Computed values

- monoclinic LuTa₃O₉ (P2₁/m), -2.25% biaxial strain parallel to (100), zero out-of-plane strain: HSE06@PBE calculated smallest valence-to-conduction band gap at the same k-point 5.594 eV
- orthorhombic SiGe (Pmma): GW (G₀W₀@PBE) calculated smallest valence-to-conduction band gap at the same k-point 1.049 eV
- orthorhombic Sn₃GeO₈ (Immm), +1.5% biaxial strain parallel to (100), zero out-of-plane strain: DFT-PBEsol calculated smallest valence-to-conduction band gap at the same k-point 0.644 eV
- rhombohedral NaCuClBr (R3m): PBE+SOC calculated smallest valence-to-conduction band gap at the same k-point 1.084 eV
- tetragonal YTaO₄ (yttrium tantalate) (P4̄m2), at 10 GPa: mBJ calculated smallest valence-to-conduction band gap at the same k-point 4.314 eV [measured: YTaO4 (C2/c) at ambient pressure: optical gap = 5.0 eV (single crystal, absorption edge from Tauc plots of polarized transmittance)]
- zinc-blende aluminum arsenide: HSE06@PBE calculated smallest valence-to-conduction band gap at the same k-point 2.792 eV [measured: smallest direct gap = 2.95 eV (cubic)]
- trigonal Cd₅ZnTe₆ (P3m1), +2.25% equibiaxial strain in (112̄0): DFT-PBEsol calculated smallest valence-to-conduction band gap at the same k-point 0.461 eV
- K2S2O4ClF (Pm), -3% uniaxial strain along [100], other dimensions held: HSE06@PBE calculated smallest valence-to-conduction band gap at the same k-point 2.599 eV
- β-gallium oxide (C2/m), +1% equibiaxial strain in (001): DFT-PBEsol calculated smallest valence-to-conduction band gap at the same k-point 1.657 eV [measured: unstrained Ga2O3 (β, C2/m): smallest direct gap = 4.9 eV (ARPES)]
- GaBNP (P3m1): GW (G₀W₀@PBEsol) calculated smallest valence-to-conduction band gap at the same k-point 1.507 eV
- rock-salt BaSe (Fm-3m), at 1.5 GPa: vdW-DF2 calculated smallest valence-to-conduction band gap at the same k-point 2.671 eV [measured: BaSe (NaCl type, Fm-3m) at ambient pressure: smallest direct gap = 3.66 eV (single crystal, 2 K, direct gap at X point)]
- Pb2SiSe4 (P21/c), +1.5% biaxial strain in the (001) plane: DFT (LDA) calculated smallest valence-to-conduction band gap at the same k-point 1.518 eV